First-principles data

## AlCuCOCl4 (011) [#2], terminated by O (out of OCl), with C, Cl (out of OCl) and Cu beneath, from the bulk band edges
HSE results
ionization energy: 7.60 eV

## Ca3Ge2As4 (010) [#14], Ca2As2-terminated, with Ge beneath, from the bulk band edges
HSE results
ionization energy: 4.55 eV

## Li2SeO4·H2O (001) [#4], H-terminated, with O beneath, from the bulk band edges
HSE results
ionization energy: 8.77 eV

## potassium hexafluoroarsenate (KAsF6) [#148], (10-11) face, terminated by half a layer of K, with F beneath, from the bulk band edges
r²SCAN results
ionization energy: 8.23 eV

## double perovskite TaAlCa2O6 (010), terminated by half a layer of O, with half a layer of O, Ca, O, AlTa, O, Ca and 2 O beneath, from the bulk band edges
r²SCAN results
ionization energy: 7.77 eV

## InGaAs2 [I-42d], (001) surface, ending in half a plane of As over InGa, from the bulk band edges
r2SCAN+rVV10 results
ionization energy: 5.14 eV

## Mn4B2S6O25 (10-10) [#147], O-terminated, with O beneath, from the bulk band edges
r2SCAN+U results
ionization energy: 7.81 eV

## lithium bifluoride (LiHF2) [#166], (11-20) face, LiHF2-terminated, with LiHF2 beneath, from the bulk band edges
HSE results
ionization energy: 10.48 eV

## α-ferrous sulfate (001), terminated by half a layer of Fe, with O beneath, from the bulk band edges
r2SCAN+U results
ionization energy: 5.34 eV

## GaGeO3 [P-31m], (10-11) surface, ending in O over Ga, from the bulk band edges
r²SCAN results
ionization energy: 6.82 eV

## half-Heusler CoTiAs (111), As-terminated, with Co beneath, from the bulk band edges
r²SCAN results
ionization energy: 5.57 eV

## orthorhombic strontium digermanide (101), SrGe2-terminated, with Ge beneath, from the bulk band edges
r²SCAN results
ionization energy: 4.00 eV

## TiLa6Ge2S14 (10-10) [#143], S-terminated, with S and La beneath, from the bulk band edges
HSE results
ionization energy: 4.83 eV

## BaLaBS4 [P21/m], (001) surface, ending in Ba over S, from the bulk band edges
r²SCAN results
ionization energy: 3.67 eV

## vanadium tetraphosphide (VP4) [#15], (110) face, terminated by half a layer of P, with P beneath, from the bulk band edges
r²SCAN results
ionization energy: 5.12 eV

## Ge2SeS (010) [#26], Ge-terminated, with S beneath, from the bulk band edges
HSE results
ionization energy: 4.90 eV
expt.: Ge2SeS (alloy, Pnma): ionisation energy = 5.6 eV (XPS)

## layered perovskite TiLaNaO4 (100), TiLaNaO4-terminated, with TiLaNaO4 beneath, from the bulk band edges
HSE results
ionization energy: 5.75 eV

## Bi2AsS2 (100) [#12], S-terminated, with Bi and As beneath, from the bulk band edges
HSE results
ionization energy: 5.28 eV

## TiTl2O3 (101) [#62], Tl-terminated, with Tl and O beneath, from the bulk band edges
HSE results
ionization energy: 5.07 eV

## In2AsP (101) [#122], terminated by half a layer of As, with In beneath, from the bulk band edges
HSE results
ionization energy: 4.93 eV

## Li3Cs2I5 (001) [#12], terminated by half a layer of I, with I and Li beneath, from the bulk band edges
r2SCAN+rVV10 results
ionization energy: 7.05 eV

## WZ indium phosphide (21-30), InP-terminated, with InP beneath, from the bulk band edges
r2SCAN+rVV10 results
ionization energy: 5.33 eV
expt.: InP (F-43m): ionisation energy = 5.75 eV

## Be2MgS3 (33-1) [#9], S-terminated, with MgBe2S beneath, from the bulk band edges
r²SCAN results
ionization energy: 6.65 eV

## ZrP2S6 (100) [#84], P-terminated, with 2 S beneath, from the bulk band edges
HSE results
ionization energy: 6.68 eV